Calculated properties

Compound; Space group; System; expt.; Functional; Remark; Result
CrI3; -; nanosheet, biaxially strained in plane by +1.5%; -; DFT-PBE; -; largest single-site spin moment (m_max) 3.207 μ_B
monoclinic MgFeO2; C2/m; -; -; HSEsol; not the ground state; largest single-site spin moment (m_max) 3.674 μ_B
tetragonal La2Co2O3Se2; I4/mmm; ferromagnetically ordered; La2Co2O3Se2 (I4/mmm): ordered moment 3.29 μB (for Co, neutron powder diffraction); DFT-PBEsol; -; largest single-site spin moment (m_max) 2.220 μ_B
Mg6Cu16Si7-type Zr6Ni16Ge7; -; -; -; DFT-PBE; -; largest single-site spin moment (m_max) 0.000 μ_B
rhombohedral Cu2Sc3GaO8; R-3m; -; -; WC; -; largest single-site spin moment (m_max) 0.545 μ_B
orthorhombic CdMnVO4; Cmcm; -; -; PBE+U; -; largest single-site spin moment (m_max) 4.540 μ_B
tetragonal Sr2MnO4; I4/mmm; -; ordered moment 2.42 μB (K2NiF4 type, for Mn, along c, neutron diffraction); PBE+U; -; largest single-site spin moment (m_max) 3.017 μ_B
monoclinic Ag2VO3; P21/c; -; -; PBE+U; -; largest single-site spin moment (m_max) 1.060 μ_B
Li3Mn4FeO8; P-1; -; -; PBE+U; -; largest single-site spin moment (m_max) 4.420 μ_B
rhombohedral LiV4Cd3O12; R-3; -; -; PBE+U; -; largest single-site spin moment (m_max) 1.030 μ_B
hexagonal PrH3O3; -; -; -; LAK; -; largest single-site spin moment (m_max) 1.823 μ_B
rhombohedral BaFe2Mn2O8; R-3; -; -; PBE+U; -; largest single-site spin moment (m_max) 4.130 μ_B
SrMg5EuSi3; P4mm; -; -; PBE+U; -; largest single-site spin moment (m_max) 6.740 μ_B
Co3Sn2S2; R-3m; +1.5% biaxial strain in the (10-10) plane; unstrained Co3Sn2S2 (rhombohedral shandite, R-3m): ordered moment 0.3 μB (for Co, earlier transport measurements as cited); DFT-PBE; -; "largest single-site spin moment (m_max) 0.392 μ_B; energy relative to the unstrained structure 3.476 meV atom⁻¹; mean in-plane stress σ∥ (positive = tensile) 2.517 GPa"
CaCuV4O12; P-1; -; -; DFT (LDA); -; largest single-site spin moment (m_max) 0.000 μ_B
orthorhombic RbLiCrO3; Cmcm; -; -; DFT (r2SCAN); -; largest single-site spin moment (m_max) 2.030 μ_B